Formula, Space group, System, Theory, Remark, Result, experiment
Co2PtNi, Cmmm, using the Co2PtPd cell parameters, r2SCAN, -, magnetic moment per atom 1.3 Bohr magnetons per atom, -
NaCuSe, P4/nmm, -, revPBE, -, formation energy -0.6 eV/atom, -
4H-germanium carbide, P6_3mc, (0001) plane strained biaxially by -1%, LDA+SOC, -, me* 0.40 mₑ, -
mixed-valence perovskite CsAuCl3, -, +1.6% axial strain in the [001] direction, PBEsol, doubtful, static dielectric constant 18, -
ZrTiSi2, Pmmn, -, rSCAN, -, density of states N(E) averaged over approximately EF ± 0.2 eV 0.372 states/eV per atom, -
Sr2FeNbO6, P4/mmm, -, PBEsol, -, average volume per atom 12 Å^3/atom, -
SiC, P3m1, at 3 GPa, PBE, -, average volume per atom 10 Å^3/atom, SiC (R3m) at ambient pressure: volume = 10.36 Å³/atom (diffraction)
In3GaTe2Se2, P3m1, (0001) plane strained biaxially by +2.4%, r²SCAN+D3(BJ), -, E(ε) − E(0) 7.935 meV per atom; mean in-plane stress σ∥ (positive = tensile) 1.624 GPa, -
Rb4VS4, P-43m, "+2% biaxial strain in the (110) plane, other dimensions held", PBE, -, density of states N(E) averaged over approximately EF ± 0.2 eV 0.585 states/eV per atom; spin polarization P close to the Fermi level 100 %; largest single-site spin moment (m_max) 0.960 μB; E(ε) − E(0) 2.124 meV per atom; mean in-plane stress σ∥ (positive = tensile) 0.521 GPa, -
Cd2SeTe, P-4m2, -, PBE, -, shear modulus (VRH average) 13.58 GPa; VRH Young's modulus 36.59 GPa; elastic constant C11 62.60 GPa; elastic constant C12 23.43 GPa; elastic constant C13 34.29 GPa, -
fcc elemental rhodium, -, -, PBEsol, -, K0 303 GPa, bulk modulus = 270.4 GPa (300 K)
Ga4AlP2As3, R3m, (0001) plane strained biaxially by -1%, PET-OMAD-S (machine-learned potential), -, E(ε) − E(0) 2.208 meV per atom; mean in-plane stress σ∥ (positive = tensile) -1.653 GPa, -
AuCu2Br3, P3m1, using the AuCu2Cl3 cell parameters, PBEsol, -, average nearest-neighbor distance 2.275 Å; mean first-shell distance ⟨R⟩ for the Br site 2.304 Å, -
MgCdIn4O8, F-43m, using the MgCdGa4O8 cell parameters, PBE, doubtful, hole effective mass (harmonic mean over directions) 6.458 mₑ, -
inverse spinel triiron tetraoxide, -, using the Ga3O4 cell parameters, r2SCAN, -, magnetic moment per atom 2.0 Bohr magnetons per atom, "unstrained Fe3O4 (spinel, Fd-3m): saturation moment per atom = 0.6 μB (from saturation magnetisation)"
Mg3Hg, Pm-3m, -, PBEsol, -, average volume per atom 21 Å^3/atom, Mg3Hg (R32): volume = 21.68 Å³/atom (diffraction)
lithium niobate-type TiFeO3, -, -, LAK, doubtful: it includes the strain energy of another functional's geometry, relative total energy (R-3 phase taken as zero) 19.58 meV per atom, -
CrMnTe2, P-3m1, -, PBE, -, magnetic moment per atom 1.9 Bohr magnetons per atom, -
Ti3VO8, Cm, (001) plane strained biaxially by +1%, PBEsol, -, largest single-site spin moment (m_max) 0.658 μB; E(ε) − E(0) 2.553 meV per atom; mean in-plane stress σ∥ (positive = tensile) 3.461 GPa, -
La4O3S3, P2/m, at p = 3 GPa, PET-MAD-S 1.6 (machine-learned potential), -, average volume per atom 21 Å^3/atom, -
lithium aluminum disulfide, P3m1, -, PBEsol, -, "lowest q = 0 optical phonon frequency ν_opt (minus sign if imaginary) 79.34 1/cm; average ε∞ 4.550; n_avg (long-wavelength limit, mean over directions) 2.133", -
RuIr3O8, R-3, -, vdW-DF2, -, average volume per atom 11 Å^3/atom, -
Hf2Au, I4/mmm, "(001) plane strained biaxially by +1.5%, remaining dimensions unchanged", LDA, -, density of states N(E) averaged over approximately EF ± 0.2 eV 0.388 states/eV per atom; Fermi velocity averaged over the Fermi surface 4.647 10⁵ m/s, -
ZnMgO2, P4/nmm, -, PBE, doubtful, "average ε∞ 3.219; n_avg (long-wavelength limit, mean over directions) 1.794", -
BaMnO3, R3m, -, PBEsol, -, average volume per atom 13 Å^3/atom, BaMnO3 (P63/mmc): volume = 13.03 Å³/atom (diffraction)
lead zirconate titanate 50/50, Amm2, -, mBJ, -, calculated min. direct gap 2.951 eV, -
ZnPb3O4, P4mm, -, PBE+D3, -, hole effective mass (harmonic mean over directions) 1.991 mₑ, -
Si8C5Ge3, Cm, -2.4% axial strain in the [001] direction, r2SCAN, -, cell parameter a 22.90 Å; lattice constant b 3.360 Å; length of lattice vector c 5.810 Å; mass per unit volume 3.854 g cm⁻³; average nearest-neighbor distance 1.983 Å; shortest center-to-vertex distance in the Ge coordination polyhedron 2.231 Å, -
KBiHf2O6, Fm-3m, -, LDA, doubtful, hole effective mass (harmonic mean over directions) 1.500 mₑ, -
Sr2ZrHfO6, P4/mcc, -, PBEsol, -, formation energy -3.5 eV/atom, -
cadmium gallium oxide, R3m, -, HSE06@PBE, -, calculated electronic band gap 3.1 eV, "CdGa2O4 (Fd-3m): band gap = 3.5 eV (powder, diffuse reflectance)"
Sr2NbTiO6, P4/mmm, -, PW91, -, formation energy -3.2 eV/atom, -